DFT results

## Ni2TmB2C (space group I4/mmm)
BEEF-vdW results
enthalpy of formation: -0.5 eV atom⁻¹

## ZnSe
PBEsol results
enthalpy of formation: -0.7 eV atom⁻¹
measured: formation enthalpy = -163.2 kJ/mol (298 K)

## EuKPSe4 (space group P21/m)
rVV10 results
enthalpy of formation: -1.0 eV atom⁻¹

## α-BeH2 (space group Ibam)
PET-OMat (a learned potential that was trained on PBE), at its own relaxed structure and not DFT's results
enthalpy of formation: -0.1 eV atom⁻¹
measured: BeH2 (phase not stated): formation enthalpy = -19 kJ/mol, or -0.0656 eV/atom (298 K)

## CdHgSBr (space group Cmmm)
vdW-DF3-opt2 results
enthalpy of formation: -0.3 eV atom⁻¹

## antifluorite Rb2S
BEEF-vdW results
enthalpy of formation: -1.1 eV atom⁻¹
measured: formation enthalpy = -88 kcal/mol, or -1.27 eV/atom

## CsSbS2 (space group P21/c)
LDA results
enthalpy of formation: -0.8 eV atom⁻¹

## Bi4GeTe7 (space group P-3m1)
r2SCAN0 results
enthalpy of formation: -0.2 eV atom⁻¹
measured: formation enthalpy = -191 kJ/mol, or -0.165 eV/atom (quantitative DTA)

## YCsTe3O8 (space group R-3)
MS2 results
enthalpy of formation: -1.8 eV atom⁻¹

## Hg3AsS4Cl (space group P63mc)
optB86b-vdW results
enthalpy of formation: -0.3 eV atom⁻¹

## monoclinic WCaSr2O6
PBE results
enthalpy of formation: -2.8 eV atom⁻¹

## Eu3Sb4S9 (space group Pnma)
r2SCAN results
enthalpy of formation: -1.1 eV atom⁻¹

## Ti3Na2O7 (space group P21/m)
LAK results
enthalpy of formation: -3.1 eV atom⁻¹
measured: formation enthalpy = -3482 kJ/mol (298 K, Kubaschewski's thermochemical tables)

## ZrS3 (space group P21/m)
r2SCAN+D3 results
enthalpy of formation: -1.4 eV atom⁻¹
measured: formation enthalpy = -619.8 kJ/mol (powder, assessed value from Chemical Thermodynamics of Zirconium)

## Cs2AgInCl6 double perovskite (space group Fm-3m)
RPBE results
enthalpy of formation: -1.4 eV atom⁻¹

## alpha-Mg3Bi2 (space group P-3m1)
r2SCAN+D3 results
enthalpy of formation: -0.3 eV atom⁻¹
measured: formation enthalpy = -150 kJ/mol (298 K, thermochemical tables)

## braunite (Mn7SiO12)
RPBE results
enthalpy of formation: -1.7 eV atom⁻¹
measured: formation enthalpy = -4260 kJ/mol (braunite, 298.15 K)

## cubic SnNb3
optB88-vdW results
enthalpy of formation: -0.1 eV atom⁻¹
measured: NbSn0.3333 (alloy, Pm-3n): formation enthalpy = -21.59 kJ/mol (298 K, Knudsen effusion mass spectrometry at high temperature)

## CsCl-type AgLa (space group Pm-3m)
r2SCANh results
enthalpy of formation: -0.3 eV atom⁻¹

## InHg7S6Cl5 (space group P-1)
HSE06 results
enthalpy of formation: -0.6 eV atom⁻¹

## Nb4GaS8 (space group F-43m)
rev-vdW-DF2 results
enthalpy of formation: -1.1 eV atom⁻¹

## MoB-type WB
r2SCAN+D4 results
enthalpy of formation: -0.4 eV atom⁻¹
measured: formation enthalpy = -63 kJ/mol (α, tetragonal Bg α-MoB-type, 298 K)

## Co2Na7O6 (space group C2/c)
r2SCAN+D3 results
enthalpy of formation: -1.5 eV atom⁻¹

## YTe3 (space group Cmcm)
vdW-DF-cx results
enthalpy of formation: -1.0 eV atom⁻¹